{"formula": "BaGeS3", "sg": "P21/c", "xc": "r2SCAN+rVV10", "net magnetization [Bohr magnetons per atom]": 0.00}
{"formula": "YNi", "sg": "I41/amd", "xc": "DFT (r2SCAN)", "atomic volume [Å³/atom]": 20.2, "measured": "YNi (Pnma): volume 20.34 Å³/atom (diffraction)"}
{"formula": "LiBa3Zn5", "sg": "Fdd2", "xc": "DFT (r2SCAN)", "atomic volume [Å³/atom]": 29.4}
{"formula": "LaAuZn", "sg": "P63/mmc", "xc": "DFT (r2SCAN)", "net magnetization [Bohr magnetons per atom]": 0.00}